Computed values

GeF3 (space group R-3) | a symmetry test for polarity (on r2SCAN's structure) | ideal switching field: 0.0 MV/cm
cubic lead scandium tantalate | r2SCAN+rVV10 | computed band gap: 3.0 eV
In2Mg2Sr (space group No. 139) | r2SCAN+rVV10 | density: 4.38 g/cm³ | energy above competing phases: -1 meV/atom | cohesive energy: 2.55 eV/atom | states at Fermi level: 0.53 per eV per atom
potassium pentafluoroantimonate(III) (space group No. 63) | r2SCAN+rVV10 | computed band gap: 5.2 eV
AuCs3Te2 (space group No. 167) | r²SCAN | density: 4.47 g/cm³ | energy above competing phases: -24 meV/atom | cohesive energy: 2.73 eV/atom
GaSbTeZn (space group No. 160) | an optimally tuned hybrid with spin-orbit coupling | computed band gap: 1.1 eV
Br3Cl3Sc2 (space group No. 157) | HSE06 | computed band gap: 4.4 eV
inverse perovskite Ba3OPb (space group No. 221) | r²SCAN | volume: 33 Å³ per atom [experimental value: volume 32.54 Å³/atom (diffraction)]